First-principles data

DFT (LDA) predicts that a (110) film of CoFe (about 12 Å thick) has a net magnetization of 2.1 μB per atom.
SevenNet-0+D3(BJ) (machine-learned potential) gives a sheet of hexagonal ordered GaSe0.5S0.5 (space group P6_3mc) (3-layer slab) an energy of cleavage of 0.3 J/m^2.
WC predicts that monoclinic TiTaGe2Si2(100) (space group C2) (d_slab = 8.5 Å) has a density of states N(E) averaged over approximately E_F ± 0.2 eV of 0.551 states/eV per atom.
DFT-r2SCAN predicts that rhombohedral Lu2Zn17 (space group R-3m) has an enthalpy of formation of -0.2 eV per atom.
revTPSS gives orthorhombic Cd3Se2S(010) (space group Cmc2_1) (d_slab = 11.0 Å) an IP of 5.8 eV.
DFT-PBEsol predicts that Bi substituting for S in NaLuS2 (space group R-3m) (1 in 14) has a theoretical widest band gap in the vicinity of the Fermi level of 1.199 eV and a theoretical HOMO-LUMO gap of 0.000 eV.
HSE06@PBE predicts that a sheet of monoclinic PbGeO2 (space group Pc) (2-layer slab) has an IP of 5.2 eV.
DFT-PBEsol gives hexagonal Na3I2Br(11-20) (space group P-6m2) (d_slab = 4.3 Å) an average distance from each atom to its closest neighbor of 2.924 angstrom, a height difference between the highest and lowest nuclei in the film of 2.723 angstrom and a minimum atomic pair distance r_min of 2.815 angstrom.
DFT-PBE gives rhombohedral Ga2NAs(11-20) (space group R3m) (d_slab = 3.6 Å) a theoretical E_g of 1.9 eV.
HSEsol predicts that trigonal GaAl2SbAs2(11-20) (space group P3m1) (d_slab = 8.4 Å) has a conduction band minimum below the vacuum level of 4.0 eV.
HSE06@PBE predicts that Ba substituting for Sr in fluorite-type SrCl2 (space group Fm-3m) (1 in 8) has a theoretical widest band gap in the vicinity of the Fermi level of 6.523 eV and a theoretical HOMO-LUMO gap of 6.523 eV. As measured, undoped SrCl2 (Fm-3m) has a band gap of 7.5 eV (Cl K and L2).
RPBE gives the (100) surface of AgCoAl (space group I4mm) (5.8 Å film) a theoretical E_g of 0.0 eV.
DFT (LDA) predicts that BaPbTiSnO6 (space group F-43m) has an enthalpy of formation of -2.8 eV per atom.
DFT-PBE predicts that the (110) surface of CsKSnCl6 (space group F-43m) (3.7 Å film) has a surface energy γ of 0.1 J/m^2.
revTPSS predicts that hexagonal ordered W0.25Mo0.75C (space group P6_3/mmc) has a density of states N(E) averaged over approximately E_F ± 0.4 eV of 0.338 states/eV per atom.
vdW-DF-cx gives trigonal Ta2NbV3N6 (space group P31m) (remark: doubtful: it includes the strain energy of another functional's geometry) an enthalpy of formation of -0.9 eV per atom.
PBE+D3(BJ) gives I substituting for Se (next to 3 Hf) in HfZrSe2Te2 (space group P3m1) (1 in 8) a substitution energy of 0.3 eV.
SevenNet-0 (machine-learned potential) predicts that the (110) surface of IrNiSi2 (space group Pmm2) (6.7 Å film) has a surface energy γ of 0.8 J/m^2.
DFT-PBE predicts that α-Al2O3 (space group R-3c) (remark: doubtful: it includes the strain energy of another functional's geometry) has an enthalpy of formation of -3.0 eV per atom. Measurements on it find a formation enthalpy of -1675.7 kJ/mol (α).
DFT-PBE gives trigonal AuCu5Sn6 (space group P-3m1) an enthalpy of formation of -0.1 eV per atom.
DFT-PBEsol gives the (110) surface of B2 TiOs (space group Pm-3m) (10.8 Å film) a density of states N(E) averaged over approximately E_F ± 0.2 eV of 0.626 states/eV per atom.
rev-vdW-DF2 predicts that a sheet of orthorhombic PdS2 (space group Pbca) (4 layers) has an energy of cleavage of 0.4 J/m^2.
DFT-PBE gives monoclinic In6Al(100) (space group C2/m) (d_slab = 11.7 Å) a surface energy γ of 0.3 J/m^2.
DFT-PBEsol predicts that rhombohedral Ti4C3N (space group R-3m) has an enthalpy of formation of -1.2 eV per atom.
DFT-PBE gives InGa2AlO6 (space group Cm) a unit-cell parameter a of 12.59 angstrom, a unit-cell parameter b of 3.130 angstrom and a unit-cell parameter c of 5.985 angstrom.
PBE+D3(BJ) predicts that a neutral Ca vacancy in cubic CaCl2 (space group Fm-3m) (Cl-rich limit, 24-atom supercell) has an energy of formation of 1.5 eV.
DFT-PBEsol gives Ta substituting for Zr in rocksalt ZrC (space group Fm-3m) (with 6.25% tantalum) a density of states N(E) averaged over approximately E_F ± 0.4 eV of 0.171 states/eV per atom.
DFT-PBE gives the (001) surface of reidite (ZrSiO4) (d_slab = 10.6 Å) a theoretical lowest direct bandgap of 4.075 eV.
PBEsol+D3 predicts that Bi substituting for Zn (site 2 of 4) in Zn3S2Se (space group R3) (1 in 12) has a net magnetic moment of the simulation cell (spin only) of 0.966 μB and a maximum atom-resolved spin moment of 0.461 μB.
DFT-r2SCAN predicts that rhombohedral OsPt4(10-11) (space group R-3m) (d_slab = 4.8 Å) has a vacuum work function of 5.6 eV.
PBEsol+D3(BJ) predicts that wurtzite GaP(11-20) (space group P6_3mc) (d_slab = 11.6 Å) has an IP of 5.4 eV. Experiment gives GaP (F-43m) an ionisation energy of 5.86 eV.
DFT-PBEsol predicts that tetragonal LuBiV2O8 (space group I-4) has a mean atomic volume of 12 Å^3/atom.